Crystal & Space group & System & Method & Remark & Result & observed \\
\hline
ottemannite Sn2S3 & Pnma & - & B3LYP & it relaxed far from the starting structure & calculated VBM–CBM gap 2.25 eV & band gap = 1.15 eV (powder, optical measurement) \\
Ce$_7$Ni$_3$ & P6$_3$mc & - & PBEsol & it relaxed far from the starting structure & Ce spin magnetic moment m$_s$ 0.00 Bohr magnetons & - \\
BaIn$_2$La$_2$S$_7$ & Pbam & - & LAK & - & volume 25.9 Å³/atom & - \\
Ag$_6$Mo$_{10}$O$_{33}$ & P-1 & - & PBE+D3 & - & volume 13.5 Å³/atom & volume = 13.71 Å³/atom (diffraction) \\
beryllium sulfate & I-4 & - & PBE0 & - & calculated minimum direct band gap 9.99 eV & - \\
C15 LuFe2 & Fd-3m & - & PBE & - & unit-cell edge length a 7.141 Å & a = 7.217 Å \\
galaxite (manganese aluminate) & - & - & rVV10 & - & unit-cell edge length a 8.291 Å & a = 8.26 Å (spinel) \\
gurimite (barium orthovanadate) & - & - & SCAN & - & formation energy -3.18 eV per atom & - \\
scheelite-type hafnium germanate & - & - & r2SCAN+rVV10 & - & elastic tensor component C$_{33}$ 355 GPa; elastic tensor component C$_{44}$ 87.2 GPa; elastic tensor component C$_{66}$ 113 GPa & - \\
orthopyroxene-type manganese metagermanate & - & - & r2SCAN & - & cohesion energy 4.98 eV per atom & - \\
monazite-type strontium chromate & - & - & BEEF-vdW & - & formation energy -2.47 eV per atom & formation enthalpy = -1435 kJ/mol (monoclinic) \\
lanthanum tetraboride & P4/mbm & - & BEEF-vdW & - & formation energy -0.57 eV per atom & - \\
Na$_2$O$_{11}$Ta$_4$ & R-3c & - & HSEsol & - & unit-cell edge length a 6.162 Å; unit-cell parameter c 36.500 Å & a = 6.209, c = 36.619 Å (diffraction) \\
orthorhombic perovskite sodium manganese trifluoride & - & - & HSEsol & - & formation energy -2.90 eV per atom & - \\
orthorhombic BeSiN2 & Pna21 & - & PBE0 & - & isotropic modulus of rigidity 188 GPa; E (polycrystalline average) 447 GPa; effective isotropic Poisson ratio 0.190; elastic tensor component C$_{11}$ 530 GPa; elastic tensor component C$_{12}$ 129 GPa; elastic tensor component C$_{13}$ 84.7 GPa & - \\
Ba2ZnWO6 & Fm-3m & - & B3LYP & - & calculated minimum direct band gap 4.88 eV & - \\
NaCl-type ytterbium monosulfide & - & - & r2SCANh & - & ν$_{TO}$(Γ) 201 cm⁻¹ & zone-centre TO phonon = 199 cm⁻¹ (IR) \\
CrGe$_2$LiO$_6$ pyroxene & - & - & RPBE & - & volume 11.7 Å³/atom & volume = 10.79 Å³/atom (295 K, diffraction) \\
CaWO4 & I41/a & - & HSE06 & of the electrons alone, at long wavelengths & refraction index 1.84; double refraction 0.00937 & refractive index = 1.918 (scheelite, at 589 nm), size of the birefringence = 0.017 (scheelite, single crystal, natural gem mineral) \\
AsK$_3$Nb$_2$Se$_{11}$ & Cc & at the r2SCAN+rVV10 geometry & B3LYP & - & calculated VBM–CBM gap 2.34 eV & - \\
A15 V3Ir & Pm-3n & - & RPBE & - & compressional wave velocity v$_p$ 6.13 km/s; speed of sound (shear) 3.42 km/s; Debye temperature 469 K & Debye temperature = 460 K (A15) \\
zircon-type europium orthovanadate & - & - & BLYP & - & formation energy -2.90 eV per atom & - \\
C15 Co$_2$Nb & Fd-3m & - & revTPSS & - & volume 12.3 Å³/atom & volume = 12.95 Å³/atom (diffraction) \\
TbPO4 & I41/amd & - & r2SCAN & - & isotropic modulus of rigidity 63.8 GPa; E (polycrystalline average) 168 GPa; effective isotropic Poisson ratio 0.317; elastic tensor component C$_{11}$ 282 GPa; elastic tensor component C$_{12}$ 31.8 GPa; elastic tensor component C$_{13}$ 103 GPa & - \\
La3S4 & I-43d & - & AM05 & - & unit-cell edge length a 8.621 Å & a = 8.73 Å (diffraction) \\
pyrochlore yttrium dititanate & Fd-3m & - & B3LYP & - & unit-cell edge length a 10.149 Å & a = 10.089 Å (powder X-ray diffraction) \\
CoGe$_3$La & I4mm & - & r2SCAN & - & volume 18.6 Å³/atom & volume = 18.67 Å³/atom (diffraction) \\
BiClO$_2$Pb & Cmcm & - & BEEF-vdW & - & unit-cell edge length a 5.753 Å; b lattice parameter 12.824 Å; unit-cell parameter c 5.690 Å & a = 5.627, b = 12.425, c = 5.575 Å (diffraction, on the paper's own axes) \\
europium zinc phosphide (EuZn2P2) & P-3m1, no. 164 & - & vdW-DF2 & - & Eu spin magnetic moment m$_s$ 6.77 Bohr magnetons & - \\
lithium fluoride & Fm-3m & - & AM05 & - & volume 8.2 Å³/atom & volume = 8.17 Å³/atom (diffraction) \\
neodymium orthoferrite & Pnma & DFT+U geometry obtained with the r2SCAN functional & PBE0 & 4f levels left out & calculated VBM–CBM gap 4.40 eV & optical gap = 2.06 eV (orthorhombic) \\
DyFeO$_3$ orthoferrite & - & - & r2SCAN+D3, with HSE06's ε∞ & - & ε(0) 27.2 & static permittivity = 24.2 (along b, 2 K, LCR meter at 27 kHz) \\